We ran HSE06@PBE on the (100) surface of HInO2 [Pmn21] (9.9 Å film) and found that its calculated E_g (direct) is 3.407 eV. Measurements on HInO2 (Pmn21) find an optical gap of 3.7 eV (at an unstated temperature, by diffuse reflectance, on a powder).
When MoNb [Cmmm, #65] is calculated with PET-MAD-S 1.6 (machine-learned potential), the mean atomic volume is 16.8 Å3/atom.
When a 2D slab of 3R-NbSe2 [R3m, #160] (3 layers) is calculated with DFT (LDA), the work function is 5.82 eV. Experiment gives NbSe2 (P63/mmc) a work function of 5.9 eV.
We ran PBE+D3(BJ) on a 2D slab of BiI3 [P-31m, #162] (1 layer) and found that its average nearest-neighbor distance ⟨d_NN⟩ is 3.098 Å, its thickness between the outermost atoms is 3.648 Å and its lattice parameter a is 7.541 Å.
We ran DFT-PBEsol on a (110)-oriented film of BiNa3 (about 13 Å thick, with Ag for the outermost Na) and found that its work function is 3.67 eV.
We ran DFT-r2SCAN on Al4YLa3O12 [Im-3m, #229] (remark: doubtful) and found that its harmonic average of the effective mass of holes over crystal directions is 0.872 m₀.
We ran DFT-PBE on the (001) face of MnTe2 [Pa-3, #205] (9.6 Å film) and found that its mean density of states in a window of roughly ±0.2 eV centred on E_F is 0.663 states/eV per atom, its spin polarisation near the Fermi level is -5.03 % and its maximum local spin moment is 3.594 Bohr magnetons.
We ran DFT-PBEsol on the (0001) surface of hexagonal La2O3 [P-3m1] (18.1 Å film) and found that its specific surface energy is 0.77 J m⁻².